Within GGA-PBE, CuPt2FeO4 (space group C2/m) ((010) in-plane biaxial strain of +1.5%) is found to have an atomic volume of 11.4 Å³/atom.
Measurements on Ga1.5Al0.5O3 (alloy, monoclinic beta, C2/m) find a band gap of 5.15 eV (film, XPS energy loss onset). Within HSE06@PBE, ordered Ga1.5Al0.5O3 (space group Cm) (under uniaxial strain of +2% in the [010] direction) is found to have a calculated band gap of 4.42 eV.
ordered Zr0.5Hf0.5N (space group P4/mmm) was studied in GGA-PBEsol, where its atomic volume equals 11.6 Å³/atom.
Within PBE+U, a free-standing 2D crystal of CdMnCl4 (in-plane uniaxial ε = -2%, ⊥ shortest lattice translation) is found to have an ionization potential of 7.31 eV.
Within LAK, lanarkite (Pb2SO5) is found to have a CBM effective mass of 0.59 m_0.
NiW2 (space group Fm-3m) was studied in PET-OMat-S (machine-learned potential) (remark: doubtful: the cell is unstable against strain in DFT), where its C11 equals 258.4 GPa, its C12 equals 217.5 GPa and its C44 equals -32.16 GPa.
Within PW91, sodium orthoantimonate (space group P-43n) (ε_biax = +2% in the (111) plane, all other strains zero) is found to have a reciprocal of the direction-averaged inverse hole effective mass of 3.379 m_0, an E_strained − E_unstrained of 3.397 meV/atom and a mean in-plane stress σ∥ (positive = tensile) of 1.604 GPa.
half-Heusler ScNiSb was studied in revPBE, where its CBM effective mass equals 0.81 m_0.
ordered Na0.5Li0.5AsF6 (space group R-3m) was studied in GGA-PBE, where its atomic volume equals 15.5 Å³/atom.
In experiments on Ga2PAs (alloy, F-43m), the band gap is 2.0 eV (300 K). CuPt-ordered Ga2PAs (space group R3m) was studied in HSE06@PBE, where its calculated band gap equals 1.48 eV.
Within r²SCAN, hafnium disilicide (space group I4/mmm) is found to have a N(E) within ~0.2 eV of EF of 0.577 states/eV per atom and a Fermi velocity averaged over the Fermi surface of 6.082 10⁵ m/s.
VAl (space group P-6m2) ((0001) in-plane biaxial strain of +3%) was studied in PET-OMat-S (machine-learned potential) (remark: without LO-TO splitting), where its maximum zone-center phonon frequency (no LO-TO splitting) equals 369 cm-1.